DFT results

| crystal | space group | system | method | volume [Å³ per atom] | measured |
|---|---|---|---|---|---|
| Fe5Ge | C2/m | - | SevenNet-l3i5 (machine-learned potential) | 11.8 | - |
| NbNiSn | F-43m | external pressure of 4.5 GPa | PBEsol | 16.9 | - |
| SrCu2O4 | Pmna | - | r²SCAN | 13.7 | - |
| SnSiC | P-3m1 | +3% uniaxial strain along [1-100] | HSE06 | 18.0 | - |
| Sc2SnSe4 | C2/m | - | PBEsol | 25.7 | - |
| RbH | R3m | - | TPSS | 27.2 | RbH (Fm-3m): volume 27.35 Å³/atom (298 K, diffraction) |
| ordered Sn0.5Ge0.5 | R-3m | external pressure of 0.5 GPa | LDA | 28.4 | - |
| W3As4 | I4/mmm | - | r²SCAN | 16.2 | - |